Computed values

La (space group Im3̄m, cubic); DFT-r2SCAN; average volume per atom: 38.3 A^3/atom [measured: La (Fm-3m): volume = 37.30 Å³/atom (diffraction)]
C₂Sc₃ (space group R3̄c, rhombohedral); DFT-r2SCAN; avg. Bader vol. (Sc): 11.4 Å³; avg. Bader vol. (C): 21.0 Å³
C₈H₈N₄O₂ (space group P1̄, triclinic); r2SCAN+rVV10 shifted to the HSE06 gap; static index of refraction (electronic only): 1.84; ε∞: 3.40; index of refraction n for 589 nm light: 1.91; long-wavelength Δn: 0.571; birefringence at 589 nm: 0.675; Abbe number Vd: 16
C₁₀H₂₃NO₄ (space group P1̄, triclinic); r2SCAN+rVV10 shifted to the HSE06 gap; static index of refraction (electronic only): 1.63; ε∞: 2.67; index of refraction n for 589 nm light: 1.66; long-wavelength Δn: 0.154; birefringence at 589 nm: 0.171; Abbe number Vd: 41
Ni2RhCu2 (space group C2/m); DFT-r2SCAN; calculated band-gap energy: 0.00 eV
In₃Ru (space group P4₂/mnm, tetragonal); DFT-r2SCAN; E above hull: 0.0 meV per atom; crystal binding energy relative to isolated atoms: 3.62 eV per atom; calculated density: 8.22 g cm⁻³
Al₂Cu₄LaMg (space group R3̄m, rhombohedral); DFT-r2SCAN; occupation n_3p per Al atom: 2.9; centroid of the occupied Al 3p PDOS (EF = 0): -2.83 eV
AgCaCl₄ (space group I4₁md, tetragonal); r2SCAN+rVV10; ab-plane hole mass: 2.3 m₀; effective hole mass along the crystallographic c axis: 4.4 m₀
FeH₅Lu (space group Cmcm, orthorhombic); DFT-r2SCAN; E above hull: 0.0 meV per atom; crystal binding energy relative to isolated atoms: 3.36 eV per atom; calculated density: 7.64 g cm⁻³
Ge₄InPd₃Sr₂ (space group P4̄m2, tetragonal); DFT-r2SCAN; Sr 4d partial density of states at the Fermi level per eV per Sr atom: 0.34; Pd 4d partial density of states at the Fermi level per eV per Pd atom: 0.29; In 5s partial density of states at the Fermi level per eV per In atom: 0.027; In 5p partial density of states at the Fermi level per eV per In atom: 0.16; Ge 4s partial density of states at the Fermi level per eV per Ge atom: 0.071; Ge 4p partial density of states at the Fermi level per eV per Ge atom: 0.51
La2Pd4GaGe3 (space group P-4m2); DFT-r2SCAN; occupation n_5d per La atom: 2.1; centroid of the occupied La 5d PDOS (EF = 0): -2.43 eV; occupation n_4f per La atom: 0.2; centroid of the occupied La 4f PDOS (EF = 0): -1.96 eV; occupation n_4d per Pd atom: 9.2; centroid of the occupied Pd 4d PDOS (EF = 0): -3.58 eV
NH₄BC₄N₄ (space group I4₁/a, tetragonal); r2SCAN+rVV10; carbon electric field gradient (Vzz): -4.90 ×10²¹ V/m²; asymmetry parameter of the electric field gradient at C: 0.04; hydrogen electric field gradient (Vzz): 2.91 ×10²¹ V/m²; asymmetry parameter of the electric field gradient at H: 0.00; abs(CQ) for H: 0.201 MHz; max. NQR freq. (H): 0.151 MHz
Li₃Pu₂S₆Y (space group C2/m, monoclinic); DFT-r2SCAN; modulus of the Pu atomic spin moment with SO coupling: 4.53 μ_B
O₃PdTe (space group C2/m, monoclinic); r2SCAN+rVV10 shifted to the HSE06 gap; calculated energy difference ΔE (absorption onset minus band gap): 0.39 eV; photon energy hν at the 10 per micron onset of direct absorption: 3.15 eV; absorption coefficient at 589 nm from direct transitions: 0.00 per μm; limiting efficiency of a 0.5-micrometre-thick solar cell based on the direct absorption spectrum: 4.9 %
half-Heusler YNiBi (space group F-43m); r2SCAN shifted to the HSE06 gap + SOC; static index of refraction (electronic only): 4.24; ε∞: 17.9; index of refraction n for 589 nm light: 4.62; photon energy hν at the 1 per micron onset of direct absorption: 1.07 eV; calculated energy difference ΔE (absorption onset minus band gap): 0.85 eV; photon energy hν at the 10 per micron onset of direct absorption: 1.32 eV
BaOSb₂Sc₂ (space group P4/mmm, tetragonal); r2SCAN+rVV10; interband ε2 at 3 eV: 11; interband ε2 at 5 eV: 8.7
CuFeHfZr (space group F4̄3m, cubic); r2SCAN + SOC; μ_orb of Hf (spins ∥ a): -0.020 μ_B; μ_orb of Zr (spins ∥ a): -0.027 μ_B; μ_orb of Fe (spins ∥ a): 0.025 μ_B; μ_orb of Cu (spins ∥ a): 0.006 μ_B
Sn₃V₁₂W (space group Pmmm, orthorhombic); DFT-r2SCAN; worst-axis resistivity scaling figure of merit ρ0 × λ: 22.7 ×10⁻¹⁶ Ω m²
La5P4Te (space group Immm); r2SCAN+rVV10 (remark: metallic, and in good metals electrons carry most of the heat); bulk modulus divided by modulus of rigidity: 1.68; longitudinal speed of sound: 4.95 km/s; transverse acoustic velocity: 2.85 km/s; average acoustic velocity: 3.17 km/s; ΘD: 308 K; κ_min: 0.63 W/(m K)
MoO₆Sn₂ (space group P4₂/mnm, tetragonal); r2SCAN+U; separation of the two highest valence bands in the VBM spin channel: 0.00 eV
TiVCAs (space group P63mc); DFT-r2SCAN; reflectance trough wavelength: 420 nm; reflectance R(λ_dip): 41 %
Ag₁₄AuCu (space group Amm2, orthorhombic); DFT-r2SCAN; average volume per atom: 17.0 A^3/atom
Cu₁₃Ni₂ (space group P1̄, triclinic); DFT-r2SCAN; E_f: 0.01 eV per atom
In₃Sb₃Ti₁₀ (space group P6̄2m, hexagonal); DFT-r2SCAN; average volume per atom: 18.9 A^3/atom
GeMg₅Y₆ (space group Cmmm, orthorhombic); DFT-r2SCAN; avg. Bader vol. (Y): 22.3 Å³; avg. Bader vol. (Mg): 28.9 Å³; avg. Bader vol. (Ge): 39.0 Å³
CrH₆LiNa₂ (space group Fm3̄m, cubic); DFT-r2SCAN; nearest-neighbour Cr–H distance: 1.72 Å; nearest-neighbour Li–H distance: 1.94 Å; nearest-neighbour Na–H distance: 2.59 Å
CaScAl (space group P63/mmc); DFT-r2SCAN; calcium electric field gradient (Vzz): 0.04 ×10²¹ V/m²; scandium electric field gradient (Vzz): 0.64 ×10²¹ V/m²; asymmetry parameter of the electric field gradient at Sc: 0.00; abs(CQ) for Sc: 3.41 MHz; max. NQR freq. (Sc): 0.730 MHz; aluminum electric field gradient (Vzz): 1.53 ×10²¹ V/m²
SrRhZn11 (space group C2/m); DFT-r2SCAN; unscreened intraband plasma energy: 4.84 eV; minimum unscreened plasma energy over polarizations: 3.65 eV; lowest plasmon energy: 12.16 eV; negative of the ratio of the real to the imaginary part of the permittivity at 633 nm: 0.57; absorptance averaged over the solar spectrum in the opaque limit: 29 %; daylight transmission at 10 nm thickness: 21 %
Ba₃CaTe₈Y₃ (space group R3̄m, rhombohedral); r2SCAN+rVV10; real permittivity ε′ at 633 nm: 6.8; imaginary permittivity ε″ at 633 nm: 0.53
Ti₂V (space group Cmmm, orthorhombic); DFT-r2SCAN; worst-axis resistivity scaling figure of merit ρ0 × λ: 15.5 ×10⁻¹⁶ Ω m²
Cr₄GaNi₁₅ (space group P4/mmm, tetragonal); DFT-r2SCAN; volume magnetization μ0M: 0.42 T; spin polarisation at the Fermi level: 89 %
BiBr₆Cs₂Ga (space group I4/m, tetragonal); DFT-HSE06; calculated band-gap energy: 1.04 eV